Calculated properties

| Compound | Symmetry | Case | Theory | Remark | Electron affinity (EA) [eV] | lab value |
|---|---|---|---|---|---|---|
| GaSe | - | sheet | PBEsol | - | 3.78 | - |
| HfPtS2Se2 | Pm | nanosheet, 1 layer | PBEsol | doubtful | 5.22 | - |
| tetragonal CaC2 | - | (110) facet, 10.8 Å film | r²SCAN | - | 3.34 | - |
| SrBiS2F | P4/nmm | nanosheet, 1 layer | HSE06@PBE | - | 4.12 | - |
| HfNbO4 | Pmmn | (010) facet, 7.2 Å film | LDA | - | 3.54 | - |
| Cr2ICl2Br3 | - | nanosheet | HSE06 | - | 4.49 | - |
| α-GeSe | Pnma | nanosheet, 4 layers | LDA | - | 4.00 | GeSe (Pnma): electron affinity 4.27 eV (ionisation energy less the band gap) |
| Sr2HfSiO6 | Fm-3m | (110) facet, 8.2 Å film | r²SCAN | - | 3.70 | - |
| BiSbSe2Te | R3m | sheet, 3 layers | LDA | doubtful | 5.70 | - |
| CdZnS2 | R3m | (11-20) facet, 8.0 Å film | PBE | - | 4.12 | - |
| Zr3Cl2F4 | - | sheet | HSE06@PBE | - | 2.36 | - |
| M'-YTaO4 | P2/c | (010) surface, 16.3 Å film | PBEsol | - | 3.53 | - |
| InGa2SbAs2 | P3m1 | (11-20) facet, 10.7 Å film | r²SCAN | - | 4.05 | - |
| ScBiSb2Te6 | - | nanosheet | LDA | doubtful | 4.83 | - |
| Sn2SSe3 | Pc | sheet, 1 layer | r2SCAN+D3(BJ) | doubtful | 5.14 | - |
| GeSb2SeTe3 | R3m | nanosheet, 1 layer | r²SCAN | - | 4.65 | - |
| thortveitite (Sc2Si2O7) | - | (110) facet, 5.1 Å film | PBEsol | - | 3.29 | - |
| In2GaP3 | Imm2 | (100) facet, 4.0 Å film | LDA | - | 3.93 | - |
| beta-H2NiO2 | - | nanosheet, 2 layers | rev-vdW-DF2 | - | 1.76 | - |
| LaYO3 | P-3m1 | (11-20) facet, 7.5 Å film | HSE06 | - | 1.07 | - |
| sinoite (Si2N2O) | - | (010) facet, 8.3 Å film | PBE | - | 3.62 | - |
| B3AlN4 | P3m1 | (11-20) surface, 5.4 Å film | HSE06@PBE | - | 2.63 | - |
| As2Te3 | - | nanosheet | PBEsol | doubtful: it relaxed to a cell whose proportions differ from the given one's by over 8% | 3.74 | - |
| LiC | Immm | (010) surface, 16.9 Å film | PBE+D3(BJ) | - | 3.51 | - |
| GeSc2Te4 | I-4m2 | (100) facet, 5.9 Å film | PBEsol | - | 4.37 | - |
| monoclinic Ga2O3 | - | (100) facet, 12.1 Å film | r2SCAN+D3(BJ) | - | 4.83 | electron affinity 4 eV (single crystal, (100) face, photoemission spectroscopy) |
| InGaAlSb3 | P3m1 | (11-20) facet, 6.6 Å film | SCAN | - | 4.72 | - |
| K2PdAs2 | Cmcm | (100) facet, 6.6 Å film | PBE | - | 1.32 | - |
| InAlAsBi | R3m | (11-20) facet, 6.7 Å film | RPBE | - | 4.15 | - |
| Rb2SiF6 | Fm-3m | (110) facet, 6.1 Å film | r²SCAN | - | 0.79 | - |
| Pb4S2SeTe | C2/m | (100) surface, 14.1 Å film | PBEsol | - | 4.26 | - |
| WSSe | Imm2 | nanosheet, 2 layers | PBE+D3(BJ) | - | 3.78 | - |